hexagonal TiAs [P-6m2], -3% biaxial strain in the (0001) plane; HSE06; theoretical electronic band gap 0.00 eV; vs observed: unstrained TiAs (P63/mmc): band gap 0 eV (metallic, no gap)
ZrNb2Mo [P4/mmm]; PBEsol; theoretical electronic band gap 0.00 eV